First-principles data

According to PBEsol, RbNaTeCl6 [P312] (-3.6% uniaxial deformation along [1-100]) has a theoretical smallest direct gap of 3.185 eV.
According to PBEsol, ordered TiGa0.5Al0.5 [Fm-3m] has a density of states within about 0.2 eV of the Fermi level of 1.266 states/eV per atom and a mean Fermi velocity of 2.516 10⁵ m/s.
At the MACE-MPA-0+D3(BJ) (machine-learned potential) level, In4TeSe2S [Pm] shows a formation energy of -0.5 eV per atom.
According to HSE06, Sr2AlFeO6 [Fm-3m] (remark: not the ground state) has a transverse speed of sound in a polycrystal of 4.608 km/s and an elastic Debye temperature of 690.4 K.
At the LDA level, Hg4SiGe3Se4 [Cm] shows a volume of 23 Å³ per atom.
According to r2SCAN, ScZrP2 [R-3m] has a volume of 19 Å³ per atom.
According to rVV10, VZrSnSe6 [R3] (remark: without LO-TO splitting) has a highest zone-center phonon frequency of 252 cm⁻¹.
According to PBEsol, 2H-SiC [P63mc] (-3% uniaxial strain along [0001]) has a volume of 10 Å³ per atom. In experiments on unstrained SiC (P63mc), the volume is 10.34 Å³/atom (diffraction).
According to PBE0, K2BiIO6 [Fm-3m] has a volume of 15 Å³ per atom.
According to MS-B86bl, Y2ZrN3 [P-3m1] (at 16 gigapascals) has a volume of 13 Å³ per atom.
At the SCAN level, In3NPAs [P3m1] (at 1 gigapascals) shows a density of states within about 0.2 eV of the Fermi level of 0.102 states/eV per atom.
At the r²SCAN+D3(BJ) level, K2SiH6 [P-3m1] shows a volume of 12 Å³ per atom.